Computed values

[HSE06@PBE] Al₂AsO₈P (I4̄, no. 82), Al-site Hg, 1 out of 4: calculated widest gap near the Fermi level = 3.713 eV, calculated gap between filled and empty levels = 1.353 eV, net spin moment of the cell = 1 μB, largest spin moment on one atom = 0.177 μB
[r2SCAN meta-GGA] vacancy-ordered double perovskite Cl₆K₂Ti: calculated band gap = 2.4 eV
[revPBE+D3(BJ)] InGaPSb (Pmm2): calculated gap between filled and empty levels = 0.051 eV
[DFT (PBE)] AlTi, film, in (110) orientation,, slab thickness ca. 10 Å, Miller indices {100} in the underlying cubic lattice, Co substitution at the outermost Al positions: density of states within about 0.2 eV of the Fermi level = 1.253 states/eV per atom, spin polarisation near the Fermi level = 9.16 %, largest spin moment on one atom = 0.638 μB
[r2SCAN meta-GGA] cubic NZr, neutral vacant Zr site, Zr-rich environment, 54 atoms per supercell (remark: doubtful): formation energy = 2.7 eV
[PET-OMat-S (machine-learned potential)] rutile O₂Sn(100), 11.9 Å thick film: surface energy = 1.1 J/m²
[MACE-MPA-0 (machine-learned potential)] O₄OsPt(010) (Cmmm, no. 65), 6.4 Å thick film: surface energy = 0.7 J/m²
[rigid-ion Morse (force field)] SnGeSi6O16 (C2/m): transverse speed of sound in a polycrystal = 5.360 km/s, elastic Debye temperature = 860.1 K
[DFT (PBEsol)] In3P2As (I-4m2) (remark: without LO-TO splitting): highest zone-center phonon frequency = 318 cm⁻¹
[PET-OMat-S (machine-learned potential)] ZrPtSi2 (Pmc21), (010) surface, 13.9 Å film: surface energy = 2.1 J/m²
[DFT (PBEsol)] rock-salt CZr, Zr-site Ta, 6.25% Ta-doped: lattice constant a = 4.655 Å, mean distance from the doped site to its 6 nearest neighbours = 2.272 Å, change in volume per atom = -1.057 %
[r2SCAN meta-GGA] CaAgAs (P63/mmc), (11-20) surface, 4.4 Å film: calculated smallest direct gap = 0.734 eV
[HSE06 hybrid DFT] ordered Mg₀.₅Cd₀.₅Se(112̄0) (R3m, no. 160), 8.5 Å thick film: ionization potential = 6.6 eV
[PW91] B2 LaMg: density of states within about 0.4 eV of the Fermi level = 1.054 states/eV per atom
[DFT (PBE)] CuGaInO₄ (R3m, no. 160), neutral vacant Ga site, 28-atom cell, μi = μi(pure element): formation energy = 4.4 eV
[DFT (PBE)] CHf₂N₂Zr(010) (Imm2, no. 44), 9.2 Å thick film: density of states within about 0.2 eV of the Fermi level = 0.229 states/eV per atom
[HSE06@PBE] ordered AlSe₀.₅S₀.₅ (P6₃mc, no. 186): calculated band gap = 1.9 eV
[DFT (PBE)] Hf₂O₁₆Si₄SnZr (Immm, no. 71): volume = 10 Å³ per atom
[DFT (PBEsol)] HfZr2Se6, sheet: ionization potential = 5.5 eV
[DFT-LDA] TaMoS4 (Pmmn), sheet, 1 layer: formation energy = -1.2 eV per atom
[DFT (PBEsol)] AuCu3-type YSn3 (Pm-3m): formation energy = -0.5 eV per atom [measured: formation enthalpy = -209.2 kJ/mol (calorimetry)]
[PET-OMAD-S (machine-learned potential)] gamma-HZr, neutral H self-interstitial, Zr-rich environment, 32 atoms per supercell: formation energy = 0.1 eV
[DFT (PBEsol)] C54 TiSi2 (Fddd), (010) surface, 10.2 Å film: surface energy = 2.2 J/m²
[DFT (PBEsol)] MoO₉Re₂ (Cmmm, no. 65), O-site N (site 4 of 4), 1 out of 18: lattice constant a = 7.342 Å, lattice constant b = 12.82 Å, lattice constant c = 3.782 Å, mean distance from the doped site to its 2 nearest neighbours = 1.857 Å, change in volume per atom = 0.552 %
[r2SCAN+rVV10] NbNi3 (Pmmn), (100) surface, 6.3 Å film: calculated band gap = 0.0 eV
[DFT (PBEsol)] LaNbO₈Si₂(100) (I4̄m2, no. 119), 10.4 Å thick film: electron affinity = 4.6 eV
[DFT (PBE)] WRuN (P4/nmm), (100) surface, 4.2 Å film: surface energy = 2.1 J/m²
[MACE-MPA-0 (machine-learned potential)] Te₄TiW (P6̄m2, no. 187), Te-site Sb (next to 3 W), 1 out of 16 (remark: doubtful: it includes the strain energy of another functional's geometry): substitution energy = 1.0 eV
[PW91] Ti2SnCN2 (P3m1), neutral Sn-on-Ti antisite (next to 6 N), 24-atom cell, from the pure elements (remark: doubtful: it includes the strain energy of another functional's geometry): formation energy = 6.9 eV
[DFT (PBEsol)] rock-salt CTi(110), 19.9 Å thick film: work function = 4.0 eV [measured: work function = 3.7 eV ((110) face)]
[PET-OMAD-S (machine-learned potential)] Al₁₀As₂P₅Sb₃ (Pm, no. 6): formation energy = -0.4 eV per atom
[HSE06@PBE] GeO₈SiSn₂ (C2, no. 5): calculated widest gap near the Fermi level = 4.410 eV, calculated gap between filled and empty levels = 4.410 eV